Computed values

Experimentally, CoAl (Pm-3m) has a Debye temperature of 630 K (calorimetric, adiabatic low-temperature calorimetry). We ran DFT (PBE) on B2 CoAl in Pm-3m and found that its single-crystal elastic constant C44 is 142.6 GPa, its isotropic Poisson ratio (VRH) is 0.243, its longitudinal wave speed cL in a polycrystal is 7.291 km/s, its speed of sound (shear waves, polycrystal) is 4.246 km/s and its Debye temperature derived from elastic moduli is 619.4 K. When ScAl3N4 in Pm-3m (+3% uniaxial strain along [110]) is calculated with GW (G0W0 from PBE), the computed lowest direct band-gap energy E_dir is 3.277 eV. When Pb2ZrSnO6 in P4mm ((110)-plane biaxial strain: -0.5%) is calculated with PET-MAD-S 1.6 (machine-learned potential), the atomic volume is 14 Å³/atom. When rutile VO2 (at a pressure of 2.5 GPa) is calculated with r2SCAN meta-GGA, the density of electronic states g(E) within roughly 0.2 eV on either side of the Fermi level is 0.852 states/eV per atom. When MnCoB2 in Pmn2_1 (-1.2% axial strain in the [001] direction) is calculated with DFT (PBE), the maximum first-shell bond length around boron is 1.821 Å and the mean transverse strain ε_trans is 0.364 %. We ran DFT (PBEsol) on Mg2ScTa in Pmm2 (+0.8% biaxial strain in the (001) plane) and found that its atomic volume is 20 Å³/atom. We ran r2SCAN meta-GGA on Cu2InGaO4 in Imm2 and found that its unit cell dimension a is 3.134 Å, its length of lattice vector b is 23.02 Å, its c lattice constant is 5.473 Å, its crystal density is 6.317 g/cm3 and its mean NN distance is 1.901 Å. In the lab, CdZn3O4 (alloy, P63mc) shows a band gap of 2.46 eV (film, near-band-edge luminescence). When CdZn3O4 in Amm2 is calculated with PBE0@PBE, the computed lowest direct band-gap energy E_dir is 2.669 eV. When Zr2CN in P4/mmm ((100)-plane biaxial strain: +1.5%) is calculated with DFT (PBEsol), the density of electronic states g(E) within roughly 0.2 eV on either side of the Fermi level is 0.258 states/eV per atom, the average Fermi velocity is 7.917 10⁵ m/s, the energy relative to the unstrained structure is 9.107 meV atom⁻¹ and the ⟨σ∥⟩ (tension positive) is 7.808 GPa. Measurements on Te (P3121) find a band gap of 0.32 eV (300 K, direct). When t-Te is calculated with r²SCAN+D3(BJ), the computed band gap Eg is 0.3 eV. When TaNbAsP in Imm2 (+3% axial strain in the [100] direction) is calculated with DFT (PBEsol), the maximum first-shell bond length around phosphorus is 2.563 Å and the mean transverse strain ε_trans is -0.914 %. We ran GFN1-xTB (tight binding) on In2GaAl2P5 in Cm ((001)-plane biaxial strain: -1%) and found that its atomic volume is 23 Å³/atom.